Within r²SCAN+D3(BJ)-ATM, neutral Al on the In site (site 1 of 2) in ordered In0.4Ga0.4Al0.2As (R3m, #160) (40 atoms per supercell, pure elements as reference) (remark: doubtful: it includes the strain energy of another functional's geometry) is found to have an E_f of -0.39 eV.

Within r²SCAN+D3(BJ), a vanadium dopant on a Sn site in HfS4Sn (P-3m1, #164) (site fraction 1/4) is found to have a M_tot per cell of 1.002 Bohr magnetons and a largest atomic spin magnetic moment of 1.071 Bohr magnetons.

Within PBEsol+D3(BJ), the AlAs2Ga2N(100) surface (I-4m2, #119) (3.8 Å thick) is found to have a calculated bandgap energy of 0.38 eV.

NbW2MoSi8 (P2/m) was studied in DFT-PBEsol, where its near-Fermi-level density of states (DOS, window half-width ≈ 0.4 eV) equals 0.206 states/eV per atom.

Within RPBE, the (010) surface of Ga3P2Sb (Imm2) (12.2 Å film) is found to have a calculated direct band gap of 0.714 eV. As measured, Ga3P2Sb (alloy, F-43m) has a band gap of 1.65 eV (film).

A freestanding sheet of CdI2-type tin(IV) selenide (3L) was studied in DFT (LDA), where its directionally averaged hole effective mass (harmonic mean) equals 1.168 mₑ.

A sheet of TaSnS4 (P2/m) (3 layers) was studied in PBE+D3(BJ), where its energy of cleavage equals 0.45 J/m2.

the ordered PtGe0.5Si0.5(010) surface (Pmc2_1, #26) (18.2 Å thick) was studied in DFT-PBE, where its work function φ equals 4.61 eV.

Within DFT-PBE, a neutral O vacancy (site 1 of 3) in Ta2O5 (Pbam) (28-atom cell) is found to have a calculated largest spacing between adjacent energy levels near the Fermi level of 2.531 eV and a calculated gap between the highest occupied and lowest unoccupied levels of 0.176 eV. Experimentally, undoped Ta2O5 (phase not stated) has a band gap of 4.2 eV (300 K).

Within MS2, a Bi dopant on a Se site (site 2 of 3) in NbSSe3W (P3m1, #156) (16.7% Bi doping) (remark: doubtful) is found to have a near-Fermi-level density of states (DOS, window half-width ≈ 0.4 eV) of 0.514 states/eV per atom.

Within DFT-PBEsol, the (100) surface of LuOs2Si2 (I4/mmm) (8.2 Å film) is found to have a nearest-neighbor distance averaged over all atoms of 2.496 Å, a slab thickness between the outermost nuclei of 6.363 Å and a shortest nearest-neighbor distance of 2.339 Å.

Within r²SCAN+D3(BJ), ordered Sn0.5Ge0.5Bi2Se4 (Cm, #8) is found to have an a-axis length of 26.98 Å, a unit-cell edge length b of 4.107 Å, a unit-cell parameter c of 7.111 Å, a crystal density of 7.019 g/cm3, a nearest-neighbor distance averaged over all atoms of 2.819 Å and a conventional unit-cell parameter β of 95.01 deg.

the ordered Ta0.25Nb0.75Ru(010) surface (Cmmm, #65) (18.0 Å thick) was studied in RPBE, where its work function φ equals 3.81 eV.

the GaIrLi2(110) surface (F-43m, #216) (4.2 Å thick) was studied in DFT-PBEsol, where its near-Fermi-level density of states (DOS, window half-width ≈ 0.2 eV) equals 0.403 states/eV per atom.

Within DFT-PBEsol, ordered Ga0.5In0.5P (Pm, #6) is found to have an average volume per atom of 22.6 Å³/atom.

Within revPBE+D3, the antifluorite sodium sulphide(110) surface (Fm-3m, #225) (7.0 Å thick) (remark: doubtful: it includes the strain energy of another functional's geometry) is found to have an E_surf of 0.60 J/m2.

Within DFT (LDA), CaMn2PAs (P3m1) is found to have an E_form of -0.59 eV atom⁻¹.

Within DFT-PBE, an As dopant on a Se site in marcasite-type iron diselenide (site fraction 1/16) (remark: doubtful: the moment doesn't fit the electron count, so bands are partly filled on this k-mesh) is found to have a M_tot per cell of 0.834 Bohr magnetons and a largest atomic spin magnetic moment of 0.340 Bohr magnetons.

A Fe dopant on a Cu site (site 2 of 2) in Cu2Mg (R-3m, #166) (25% Fe doping, -1.5% biaxial strain in the (111) plane) was studied in DFT-PBEsol, where its near-Fermi-level density of states (DOS, window half-width ≈ 0.4 eV) equals 0.798 states/eV per atom, its spin polarisation in the vicinity of the Fermi level equals -56.95 %, its M_tot per cell equals 2.191 Bohr magnetons and its largest atomic spin magnetic moment equals 2.219 Bohr magnetons.

the ordered InTe0.5S0.5(100) surface (Pmn2_1, #31) (6.4 Å thick) was studied in PET-MAD-S 1.6 (machine-learned potential), where its E_surf equals 0.40 J/m2.

Within PET-OMat-S+D3(BJ) (machine-learned potential), a neutral S vacancy in SSeW (P-3m1, #164) (24 atoms per supercell, pure elements as reference) is found to have an E_f of 3.84 eV.

Within DFT-PBE, Ni2AuAg (C2/m) is found to have an E_form of 0.21 eV atom⁻¹.

the Cu2F5Li(001) surface (Cmcm, #63) (9.7 Å thick) was studied in DFT-PBEsol, where its near-Fermi-level density of states (DOS, window half-width ≈ 0.2 eV) equals 0.260 states/eV per atom, its spin polarisation in the vicinity of the Fermi level equals -91.71 % and its largest atomic spin magnetic moment equals 0.714 Bohr magnetons.

The (11-20) surface of Ga4P2AsSb (R3m) (10.2 Å film) was studied in DFT-r2SCAN, where its VBM depth below vacuum equals 5.06 eV.